Calculated properties

Within GGA-PBEsol, ZrS2 in P42/nmc is found to have a formation energy of -1.42 eV per atom. As measured, ZrS2 (P-3m1) has a formation enthalpy of -138 kcal/mol (298 K).
FeRuP in Amm2 (on the lattice of FeCoP) was studied in GGA-PBE, where its density of states within about 0.2 eV of the Fermi level equals 0.729 states/eV per atom, its spin polarisation near the Fermi level equals 48.27 % and its largest spin moment on one atom equals 1.596 μB.
Within PET-MAD-S 1.6 (machine-learned potential), HfZrN2 in P-6m2 (under uniaxial strain of -3% in the [0001] direction) is found to have a volume of 11.6 Å³ per atom.
NbP in P63/mmc was studied in GGA-PBE, where its transverse speed of sound in a polycrystal equals 4.109 km/s and its elastic Debye temperature equals 539.8 K.
Within AM05+U, GdYN2 in P-6m2 (remark: doubtful: the gap is so narrow that the bands may be inverted) is found to have a hole mass (harmonic mean over directions) of 0.325 m_e.
Within r²SCAN, Na2HgSn in F-43m is found to have a density of states within about 0.2 eV of the Fermi level of 0.111 states/eV per atom.
Within PET-OMat-S (machine-learned potential), L12 CuPt3 is found to have a shear modulus (Hill average) of 67.07 GPa, a Young's modulus (Hill average) of 182.4 GPa, an elastic constant C11 of 273.2 GPa, an elastic constant C12 of 187.9 GPa and an elastic constant C44 of 90.90 GPa.
stannite Cu2MnSnSe4 was studied in r²SCAN, where its density of states within about 0.2 eV of the Fermi level equals 0.037 states/eV per atom, its spin polarisation near the Fermi level equals 19.71 % and its largest spin moment on one atom equals 4.245 μB.
Within GGA-PBE, HfTi3Si4 in Pm (-4.5% biaxial strain in the (001) plane, other dimensions held) is found to have a mean distance to the nearest neighbour of 2.421 Å, a shortest distance from Si to its first shell of neighbours of 2.326 Å and a longest distance from Si to its first shell of neighbours of 2.802 Å.
Within HSE06@PBE, BaSrZr2O6 in Amm2 (biaxially strained by -1.5% in the (100) plane) is found to have a calculated band gap of 5.10 eV.
ScAg2 in P6/mmm (pressurized to 3 GPa) was studied in r²SCAN, where its lattice constant a equals 4.642 Å, its lattice constant c equals 2.972 Å, its density equals 7.807 g/cm³, its mean distance to the nearest neighbour equals 2.777 Å and its mean distance from the Ag site to its 11 nearest neighbours equals 2.943 Å.
Ca3AsSb in Pmm2 (biaxially strained by +2% in the (001) plane) was studied in GGA-PBE (remark: doubtful), where its mean electronic relative permittivity equals 6.698 and its long-wavelength refractive index (mean over directions) equals 2.588.
hexagonal CsMgCl3 (biaxially strained by -2.4% in the (0001) plane) was studied in SevenNet-l3i5 (machine-learned potential), where its energy relative to the unstrained cell equals 3.921 meV/atom and its mean in-plane stress, positive in tension equals -0.933 GPa.
Within PET-OMat-S (machine-learned potential), ScFeRh in Imma (+3% biaxial strain in the (001) plane) is found to have a volume of 16.0 Å³ per atom.
Within rigid-ion Morse (force field), Zn2SnGeO6 in R3 is found to have a shear modulus (Hill average) of 108.9 GPa, a Young's modulus (Hill average) of 278.5 GPa, an elastic constant C11 of 362.2 GPa, an elastic constant C12 of 133.1 GPa, an elastic constant C13 of 133.7 GPa and an elastic constant C33 of 364.0 GPa.
Within MACE-MPA-0+D3(BJ) (machine-learned potential), HfZr3O8 in Pm is found to have a bulk modulus of 162 GPa.
Within DFT-LDA, Ga5Al3N8 in Cm is found to have a hole mass (harmonic mean over directions) of 0.534 m_e.
CuO2 in Fd-3m (+1% biaxial strain in the (001) plane) was studied in SevenNet-l3i5 (machine-learned potential), where its energy relative to the unstrained cell equals 0.354 meV/atom and its mean in-plane stress, positive in tension equals 0.504 GPa.
Hf5NiSn3 in P63/mcm was studied in GGA-PBE, where its calculated gap between filled and empty bands at the mesh's k-points, which can be wider than the band gap (0 if under 0.1 eV) equals 0.00 eV.
Within revPBE, CaZrPd2Pb in Cmmm is found to have a density of states within about 0.2 eV of the Fermi level of 0.511 states/eV per atom.
Within GFN1-xTB (tight binding), ZrTi3O8 in P2/m (biaxially strained by -1% in the (010) plane) is found to have a calculated smallest direct gap of 1.595 eV.
wurtzite ZnS (biaxially strained by -1% in the (0001) plane) was studied in Stillinger-Weber (force field) (remark: without LO-TO splitting), where its highest zone-center phonon frequency equals 479 cm⁻¹. Experimentally, unstrained ZnS (F-43m) has a highest zone-centre phonon of 277 cm⁻¹ (Raman scattering at room temperature).
Sr2TiNbO6 in P4/mmm was studied in GGA-PBE, where its density of states within about 0.2 eV of the Fermi level equals 0.200 states/eV per atom.
Within GGA-PBE, InBi in F-43m (biaxially strained by -1.6% in the (110) plane) is found to have an energy relative to the unstrained cell of 3.138 meV/atom and a mean in-plane stress, positive in tension of -0.820 GPa.
ZnSnN2 in P3m1 was studied in r2SCAN+D3(BJ), where its volume equals 13.5 Å³ per atom.
Mo2BC in I-4m2 (biaxially strained by +1% in the (001) plane) was studied in GGA-PBEsol, where its density of states within about 0.2 eV of the Fermi level equals 0.454 states/eV per atom, its energy relative to the unstrained cell equals 2.804 meV/atom and its mean in-plane stress, positive in tension equals 4.915 GPa.
YRh2Si2 in I4/mmm (at 4 GPa) was studied in GGA-PBEsol, where its volume equals 15.6 Å³ per atom.
NaCl-type ZnTe was studied in GGA-PBEsol (remark: doubtful), where its volume equals 22.7 Å³ per atom. When ZnTe (F-43m) is measured, the volume is 28.22 Å³/atom (diffraction).
WMo2ReS8 in Imm2 was studied in PBE+D3(BJ), where its lattice constant a equals 3.140 Å, its lattice constant b equals 24.11 Å, its lattice constant c equals 5.445 Å, its density equals 6.595 g/cm³, its mean distance to the nearest neighbour equals 2.395 Å and its shortest distance from Mo to its first shell of neighbours equals 2.398 Å.
Within PET-OMat-S (machine-learned potential), K2LiVS4 in Fddd (remark: without LO-TO splitting) is found to have a highest zone-center phonon frequency of 505 cm⁻¹.
Lu2FeIn3 in P63/mmc was studied in GGA-PBE, where its largest spin moment on one atom equals 2.350 μB.
Within GGA-PBE, HfSiO4 in I41md (remark: without LO-TO splitting) is found to have a highest zone-center phonon frequency of 864 cm⁻¹. In the lab, HfSiO4 (I41/amd) shows a highest zone-centre phonon of 1018 cm⁻¹ (Raman spectroscopy).